Simulation summary

[DFT (r2SCAN)] trigonal YSc5O9 [P31m]: energy of formation = -3.75 eV/atom
[DFT (r2SCAN)] ScWO4 [Cmmm]: energy of formation = -2.86 eV/atom
[DFT-PBEsol] Sc2B2O4SeS [Cm] (remark: doubtful): hole mass (harmonic mean over directions) = 0.759 m_e
[DFT (r2SCAN)] cubic potassium tantalum oxide, +1.5% biaxial (110) strain at constant perpendicular cell length: theoretical band gap = 2.47 eV; vs lab value: unstrained KTaO3 (Pm-3m): band gap 3.5 eV (powder, diffuse reflectance)
[rSCAN] tetragonal Na2KBN2 [I4/mmm]: theoretical band gap = 2.45 eV
[DFT-PBEsol] orthorhombic Sn5Ag [Cmmm] (remark: without LO-TO splitting): top optical phonon = 109 cm-1
[hybrid DFT (HSE06)] trigonal Ga2NAs [P3m1], +1% (11-20) biaxial strain: energy relative to the unstrained cell = 1.317 meV/atom, mean in-plane stress, positive in tension = 1.771 GPa
[MACE-MPA-0 (machine-learned potential)] monoclinic AgCuY [C2/m] (remark: without LO-TO splitting): top optical phonon = 199 cm-1
[DFT (r2SCAN)] orthorhombic TiHf2N3 [Immm] (remark: without LO-TO splitting): top optical phonon = 577 cm-1
[hybrid DFT (HSE06)] orthorhombic SnTaV2 [Cmcm]: density of states within about 0.2 eV of the Fermi level = 0.497 states/eV per atom
[DFT (LDA)] trigonal Ga6Se5S [P3m1]: lowest optical phonon at the zone centre (negative if imaginary) = 17.80 cm⁻¹
[MACE-MPA-0 (machine-learned potential)] trigonal MoVAs2 [P-3m1] (remark: without LO-TO splitting): top optical phonon = 273 cm-1
[LMBJ] orthorhombic ordered Cs0.5Rb0.5Te [Pmc21], -1% (001) biaxial strain: theoretical band gap = 1.56 eV
[HSE06+D3] orthorhombic antimony(III) selenide, under uniaxial strain of -2% in the [001] direction: longest distance from Sb to its first shell of neighbours = 2.981 Å, mean transverse strain = 0.698 %
[hybrid DFT (HSE06)] Zn3S2Se [Imm2]: theoretical band gap = 2.84 eV
[DFT-PBEsol] wurtzite BAs [P63mc]: highest zone-centre vibration of the computed cell = 701.4 cm⁻¹
[hybrid DFT (HSE06)] tetragonal Zn3In2Ca [P4/mmm]: volume = 22.2 Å³/atom
[DFT-PBEsol] rhombohedral Ag3Rb3Sb2 [R-3m]: mean electronic relative permittivity = 8.231, long-wavelength refractive index (mean over directions) = 2.869
[DFT-PBEsol] trigonal barium metatantalate (BaTa2O6) [P-31m]: elastic constant C13 = 52.09 GPa, elastic constant C33 = 93.26 GPa, elastic constant C44 = 30.84 GPa, Poisson's ratio (Hill average) = 0.324, longitudinal speed of sound in a polycrystal = 4.539 km/s, transverse speed of sound in a polycrystal = 2.317 km/s
[DFT-PBEsol] tetragonal Al2Ag4Y5Gd [I4/mmm]: density = 6.534 g/cm³, mean distance to the nearest neighbour = 3.086 Å, lattice constant a = 5.033 Å, lattice constant c = 21.81 Å, mean distance from Y to its 8 nearest neighbours = 3.097 Å, mean distance from Gd to its 8 nearest neighbours = 3.144 Å
[DFT (r2SCAN)] Y4TiAl5 [P4/mmm]: net moment = 0.10 μB/atom
[MS2] orthorhombic CaSr2BaO4 [Cmmm], -0.8% (001) biaxial strain: volume = 17.1 Å³/atom
[DFT-PBEsol] rhombohedral ZnK2RbCsSb2 [R3m]: bulk modulus = 12 GPa
[DFT (LDA)] cubic InY2Mg [Fm-3m]: density of states within about 0.2 eV of the Fermi level = 0.714 states/eV per atom, mean Fermi velocity = 2.742 10⁵ m/s, shear modulus (Hill average) = 31.60 GPa, Young's modulus (Hill average) = 80.98 GPa, elastic constant C11 = 77.74 GPa, elastic constant C12 = 53.79 GPa